Simulation summary

Compound  Symmetry  System  Theory  Volume [A^3/atom]  measured
Ba$_2$ZrTiO$_6$ (barium zirconium titanium oxide)  P4/mmm  +0.8% strain applied along the [001] axis  rigid-ion Morse (force field)  13.9  -
BaSrPd4As4  C2/m  -  PET-OMAD-S (machine-learned potential)  20.1  -
Sc$_4$C$_3$N  Pm$\bar{3}$m  -  LDA  11.8  -
wurtzite InSb  P63mc  -  PBEsol  34.5  InSb (F-43m): volume 34.12 Å³/atom (diffraction)
Sn$_2$SSe  R$\bar{3}$m  (11$\bar{2}$0) in-plane biaxial strain of -1.5%  PBEsol  24.5  -
Zr$_3$NbTi$_4$Si$_8$ (zirconium niobium titanium silicide)  Pmm2  -  MACE-MPA-0 (machine-learned potential)  16.1  -
In$_2$GaP$_3$ (indium gallium phosphide)  P3m1  -  PBEsol  23.6  -
Ba$_2$CaTi$_3$O$_9$ (barium calcium titanium oxide)  P4/mmm  (001) in-plane biaxial strain of +0.5%  SevenNet-0 (machine-learned potential)  12.8  -
LaPtGe (lanthanum platinum germanide)  I4$_1$md  -  r2SCAN  23.0  -
PdAg$_2$Cu$_3$Sn$_2$ intermetallic  Pm  -2.4% strain applied along the [100] axis  PBE  16.4  -
InAl$_3$N$_4$ (indium aluminum nitride)  Cm  -  MACE-MPA-0 (machine-learned potential)  11.9  -
GaB$_5$N$_4$P$_2$  Amm2  under 2 GPa pressure  PBE+D3(BJ)  11.3  -